DFT results

Formula  Space group  Case  observed  Method  Remark  Volume [Å³ per atom]
Li2C2N2SeS  P1  -  -  SevenNet-0 (machine-learned potential)  -  23
In2CoAu3Sn3  P3m1  -  -  r2SCAN+rVV10  not the ground state  23
ZrTa2SnSe8  P2/m  +1% strain applied along the [010] axis  -  rev-vdW-DF2  -  25
PbLaBiZrO6  R3  -  -  vdW-DF2  -  17
SrBi2O4  R-3m  -  -  DFT (LDA)  -  18
GeSSe  P63mc  -  -  r2SCAN+rVV10  -  21
Mn2Ta2CSi2  I4/mmm  -  -  HSEsol  doubtful  13
beta-cobalt tetraborate  -  magnetic moments reversed on every other (001) plane  -  DFT-PBEsol  -  8
FeCoAl2  I4/mmm  -  -  EAM (force field)  -  13
Pd8SbP2  C2/m  (100)-plane biaxial strain: -1.5%  -  PET-MAD-S 1.6 (machine-learned potential)  -  15
C10H10Br2O2  Cc  at 2 GPa  C10H10Br2O2 (Cc) at ambient pressure: volume = 11.84 Å³/atom (295 K, diffraction)  PET-OMAD-S+D3(BJ) (machine-learned potential)  -  9
O1-nickel(IV) oxide  -  +1.6% strain applied along the [1-100] axis  -  HSE06+D3  -  10
CaLaLiIn  P-43m  -  -  DFT (r2SCAN)  -  30
W2CoAl3  R-3m  (0001)-plane biaxial strain: +1.5%  -  DFT (r2SCAN)  -  14
Sc5Ga3N8  Cmm2  -  -  DFT-PBEsol  -  11
Sr2IrPtGa4  Amm2  -0.75% biaxial strain in the (001) plane  -  DFT (r2SCAN)  -  21